[SevenNet-0 (machine-learned potential)] InAlO3 [R32]: Voigt–Reuss–Hill shear modulus = 74.71 GPa, isotropic Young's modulus in the Voigt–Reuss–Hill (VRH) scheme = 196.8 GPa, stiffness matrix element C11 = 306.2 GPa, stiffness matrix element C12 = 154.2 GPa, stiffness matrix element C13 = 111.8 GPa, stiffness matrix element C33 = 262.0 GPa
[MACE-MPA-0+D3(BJ) (machine-learned potential)] ScInGa2O6 [R3]: Voigt–Reuss–Hill shear modulus = 73.95 GPa, isotropic Young's modulus in the Voigt–Reuss–Hill (VRH) scheme = 193.6 GPa, stiffness matrix element C11 = 307.5 GPa, stiffness matrix element C12 = 152.3 GPa, stiffness matrix element C13 = 101.5 GPa, stiffness matrix element C33 = 228.1 GPa
[r²SCAN] AlIn3N4 [Pm-3m], on the lattice of ScIn3N4: Voigt–Reuss–Hill shear modulus = 97.66 GPa, isotropic Young's modulus in the Voigt–Reuss–Hill (VRH) scheme = 242.3 GPa, stiffness matrix element C11 = 226.5 GPa, stiffness matrix element C12 = 120.0 GPa, stiffness matrix element C44 = 146.5 GPa
[PET-MAD-S 1.6 (machine-learned potential)] GeSi₄C₅ [P3m1]: Voigt–Reuss–Hill shear modulus = 170.2 GPa, isotropic Young's modulus in the Voigt–Reuss–Hill (VRH) scheme = 399.0 GPa, stiffness matrix element C11 = 456.0 GPa, stiffness matrix element C12 = 101.6 GPa, stiffness matrix element C13 = 51.35 GPa, stiffness matrix element C33 = 504.6 GPa
[MACE-MPA-0 (machine-learned potential)] InGa2AlS6 [R3]: Voigt–Reuss–Hill shear modulus = 21.01 GPa, isotropic Young's modulus in the Voigt–Reuss–Hill (VRH) scheme = 57.91 GPa, stiffness matrix element C11 = 129.0 GPa, stiffness matrix element C12 = 76.27 GPa, stiffness matrix element C13 = 44.02 GPa, stiffness matrix element C33 = 128.6 GPa
[MACE-MPA-0 (machine-learned potential)] MoAg [P-6m2]: Voigt–Reuss–Hill shear modulus = 25.04 GPa, isotropic Young's modulus in the Voigt–Reuss–Hill (VRH) scheme = 71.20 GPa, stiffness matrix element C11 = 198.4 GPa, stiffness matrix element C12 = 185.0 GPa, stiffness matrix element C13 = 86.28 GPa, stiffness matrix element C33 = 260.6 GPa
[PBE] InAlSb₂ [P4̄m2]: Voigt–Reuss–Hill shear modulus = 24.17 GPa, isotropic Young's modulus in the Voigt–Reuss–Hill (VRH) scheme = 61.24 GPa, stiffness matrix element C11 = 80.92 GPa, stiffness matrix element C12 = 18.41 GPa, stiffness matrix element C13 = 32.52 GPa
[PBEsol] LaTaO4 [P2/c]: Voigt–Reuss–Hill shear modulus = 62.73 GPa, isotropic Young's modulus in the Voigt–Reuss–Hill (VRH) scheme = 164.8 GPa, Hill-averaged Poisson ratio = 0.314, longitudinal acoustic velocity (polycrystalline average) = 5.427 km/s, transverse sound velocity v_t of the polycrystalline aggregate = 2.829 km/s
[vdW-DF-cx] Be₅Zr [P6/mmm] (remark: doubtful: the result may have an error that comes from the set-up or the analysis): Voigt–Reuss–Hill shear modulus = 121.3 GPa, isotropic Young's modulus in the Voigt–Reuss–Hill (VRH) scheme = 270.6 GPa, stiffness matrix element C11 = 245.1 GPa, stiffness matrix element C12 = 49.14 GPa, stiffness matrix element C13 = 49.52 GPa, stiffness matrix element C33 = 270.2 GPa
[PBEsol] HfTeF₂ [P4/mmm]: Voigt–Reuss–Hill shear modulus = 41.06 GPa, isotropic Young's modulus in the Voigt–Reuss–Hill (VRH) scheme = 106.7 GPa, stiffness matrix element C11 = 231.0 GPa, stiffness matrix element C12 = 11.07 GPa, stiffness matrix element C13 = 12.43 GPa, stiffness matrix element C33 = 264.8 GPa
[MACE-MPA-0 (machine-learned potential)] ZrTaCSi [R3m]: Voigt–Reuss–Hill shear modulus = 49.16 GPa, isotropic Young's modulus in the Voigt–Reuss–Hill (VRH) scheme = 131.0 GPa, stiffness matrix element C11 = 261.7 GPa, stiffness matrix element C12 = 115.3 GPa, stiffness matrix element C13 = 102.0 GPa, stiffness matrix element C33 = 120.8 GPa
[SevenNet-l3i5+D3(BJ) (machine-learned potential)] Ga₄Te₂SeS [P3m1]: Voigt–Reuss–Hill shear modulus = 9.78 GPa, isotropic Young's modulus in the Voigt–Reuss–Hill (VRH) scheme = 26.18 GPa, stiffness matrix element C11 = 59.14 GPa, stiffness matrix element C12 = 30.78 GPa, stiffness matrix element C13 = 15.62 GPa, stiffness matrix element C33 = 27.10 GPa
[LDA] ScSbO₄ [I4₁/amd]: Voigt–Reuss–Hill shear modulus = 41.02 GPa, isotropic Young's modulus in the Voigt–Reuss–Hill (VRH) scheme = 113.4 GPa, stiffness matrix element C11 = 249.8 GPa, stiffness matrix element C12 = 88.61 GPa, stiffness matrix element C13 = 113.7 GPa
[MACE-MPA-0+D3(BJ) (machine-learned potential)] Bi₂S₃ [R3̄m]: Voigt–Reuss–Hill shear modulus = 17.34 GPa, isotropic Young's modulus in the Voigt–Reuss–Hill (VRH) scheme = 43.55 GPa, stiffness matrix element C11 = 77.08 GPa, stiffness matrix element C12 = 26.63 GPa, stiffness matrix element C13 = 18.02 GPa, stiffness matrix element C33 = 27.32 GPa; vs measured: Bi2S3 (Pnma): Young's modulus = 41.5 GPa
[PET-OMAD-S (machine-learned potential)] Li₂PtCd [F4̄3m]: Voigt–Reuss–Hill shear modulus = 12.40 GPa, isotropic Young's modulus in the Voigt–Reuss–Hill (VRH) scheme = 35.22 GPa, stiffness matrix element C11 = 75.64 GPa, stiffness matrix element C12 = 73.12 GPa, stiffness matrix element C44 = 35.48 GPa, Hill-averaged Poisson ratio = 0.421
[EAM (force field)] W₅Ta [Cmmm]: Voigt–Reuss–Hill shear modulus = 137.5 GPa, isotropic Young's modulus in the Voigt–Reuss–Hill (VRH) scheme = 355.8 GPa
[PBE] Ge₃Sn [P4̄m2]: Voigt–Reuss–Hill shear modulus = 34.42 GPa, isotropic Young's modulus in the Voigt–Reuss–Hill (VRH) scheme = 84.59 GPa, stiffness matrix element C11 = 101.8 GPa, stiffness matrix element C12 = 18.40 GPa, stiffness matrix element C13 = 35.27 GPa, stiffness matrix element C33 = 86.38 GPa
[vdW-DF] TiSnS₄ [P3̄m1]: Voigt–Reuss–Hill shear modulus = 18.54 GPa, isotropic Young's modulus in the Voigt–Reuss–Hill (VRH) scheme = 45.77 GPa, stiffness matrix element C11 = 117.4 GPa, stiffness matrix element C12 = 26.95 GPa, stiffness matrix element C13 = 8.33 GPa
[PBE+D3(BJ)] HfTe₅ [Cmcm]: Voigt–Reuss–Hill shear modulus = 12.32 GPa, isotropic Young's modulus in the Voigt–Reuss–Hill (VRH) scheme = 32.07 GPa, Hill-averaged Poisson ratio = 0.301
[SevenNet-0 (machine-learned potential)] Sr₂ZrNbO₆ [P4/mmm]: Voigt–Reuss–Hill shear modulus = 71.48 GPa, isotropic Young's modulus in the Voigt–Reuss–Hill (VRH) scheme = 186.2 GPa, stiffness matrix element C11 = 301.9 GPa, stiffness matrix element C12 = 80.85 GPa, stiffness matrix element C13 = 85.93 GPa, stiffness matrix element C33 = 303.8 GPa
[PBE] NaSrIn₃P₄ [P4̄3m]: Voigt–Reuss–Hill shear modulus = 13.16 GPa, isotropic Young's modulus in the Voigt–Reuss–Hill (VRH) scheme = 35.94 GPa, stiffness matrix element C11 = 66.52 GPa, stiffness matrix element C12 = 33.37 GPa, stiffness matrix element C44 = 11.27 GPa
[PET-OMat-S (machine-learned potential)] Ru₃Ni₅Ge₂Si₂ [P3m1]: Voigt–Reuss–Hill shear modulus = 53.59 GPa, isotropic Young's modulus in the Voigt–Reuss–Hill (VRH) scheme = 147.8 GPa, stiffness matrix element C11 = 328.8 GPa, stiffness matrix element C12 = 187.9 GPa, stiffness matrix element C13 = 140.5 GPa, stiffness matrix element C33 = 263.3 GPa
[SevenNet-0 (machine-learned potential)] Cd3ZnS4 [P-43m]: Voigt–Reuss–Hill shear modulus = 17.57 GPa, isotropic Young's modulus in the Voigt–Reuss–Hill (VRH) scheme = 47.73 GPa, stiffness matrix element C11 = 69.34 GPa, stiffness matrix element C12 = 49.47 GPa, stiffness matrix element C44 = 25.73 GPa, Hill-averaged Poisson ratio = 0.358
[PET-OMat-S+D3(BJ) (machine-learned potential)] Ga₈Se₅S₃ [P3m1]: Voigt–Reuss–Hill shear modulus = 20.68 GPa, isotropic Young's modulus in the Voigt–Reuss–Hill (VRH) scheme = 51.26 GPa, stiffness matrix element C11 = 101.6 GPa, stiffness matrix element C12 = 26.79 GPa, stiffness matrix element C13 = 9.76 GPa, stiffness matrix element C33 = 38.00 GPa
[PET-OMat-S (machine-learned potential)] YSb [P6₃/mmc]: Voigt–Reuss–Hill shear modulus = 34.83 GPa, isotropic Young's modulus in the Voigt–Reuss–Hill (VRH) scheme = 86.90 GPa, ΔE relative to the B1 phase = 75.66 meV per atom, Hill-averaged Poisson ratio = 0.247, longitudinal acoustic velocity (polycrystalline average) = 4.283 km/s, transverse sound velocity v_t of the polycrystalline aggregate = 2.481 km/s
[PET-OMat-S (machine-learned potential)] Li₂InCd [Fm3̄m], at p = 2 GPa: Voigt–Reuss–Hill shear modulus = 22.45 GPa, isotropic Young's modulus in the Voigt–Reuss–Hill (VRH) scheme = 56.51 GPa, stiffness matrix element C11 = 49.36 GPa, stiffness matrix element C12 = 33.83 GPa, stiffness matrix element C44 = 44.07 GPa, Hill-averaged Poisson ratio = 0.259
[PBE] SnGeTe2 [P4/mmm] (remark: doubtful): Voigt–Reuss–Hill shear modulus = 32.50 GPa, isotropic Young's modulus in the Voigt–Reuss–Hill (VRH) scheme = 77.96 GPa, stiffness matrix element C11 = 84.33 GPa, stiffness matrix element C12 = 45.06 GPa, stiffness matrix element C13 = 1.42 GPa, stiffness matrix element C33 = 124.5 GPa
[SevenNet-0 (machine-learned potential)] Sr2AlNbO6 [P4/mmm]: Voigt–Reuss–Hill shear modulus = 97.52 GPa, isotropic Young's modulus in the Voigt–Reuss–Hill (VRH) scheme = 244.4 GPa, stiffness matrix element C11 = 320.7 GPa, stiffness matrix element C12 = 96.85 GPa, stiffness matrix element C13 = 100.1 GPa, stiffness matrix element C33 = 257.1 GPa
[r²SCAN] Li₂HgSiTe₄ [I4̄2m]: Voigt–Reuss–Hill shear modulus = 12.24 GPa, isotropic Young's modulus in the Voigt–Reuss–Hill (VRH) scheme = 32.22 GPa, stiffness matrix element C11 = 43.21 GPa, stiffness matrix element C12 = 27.52 GPa, stiffness matrix element C13 = 21.81 GPa
[SevenNet-0+D3(BJ) (machine-learned potential)] BaZr2O5 [C2/m]: Voigt–Reuss–Hill shear modulus = 49.34 GPa, isotropic Young's modulus in the Voigt–Reuss–Hill (VRH) scheme = 129.6 GPa, Hill-averaged Poisson ratio = 0.314, longitudinal acoustic velocity (polycrystalline average) = 5.826 km/s, transverse sound velocity v_t of the polycrystalline aggregate = 3.035 km/s, Debye temperature (elastic) = 405.6 K
[SevenNet-0+D3(BJ) (machine-learned potential)] Al₃As₂Sb [P3m1]: Voigt–Reuss–Hill shear modulus = 22.34 GPa, isotropic Young's modulus in the Voigt–Reuss–Hill (VRH) scheme = 59.90 GPa, stiffness matrix element C11 = 96.45 GPa, stiffness matrix element C12 = 47.74 GPa, stiffness matrix element C13 = 40.83 GPa, stiffness matrix element C33 = 111.6 GPa
[SevenNet-l3i5 (machine-learned potential)] HfSiO₄ [Cmmm]: Voigt–Reuss–Hill shear modulus = 127.9 GPa, isotropic Young's modulus in the Voigt–Reuss–Hill (VRH) scheme = 326.4 GPa, Hill-averaged Poisson ratio = 0.276, longitudinal acoustic velocity (polycrystalline average) = 7.550 km/s, transverse sound velocity v_t of the polycrystalline aggregate = 4.203 km/s, Debye temperature (elastic) = 639.6 K; vs measured: HfSiO4 (I41/amd): Young's modulus = 297 GPa (powder, nanoindentation)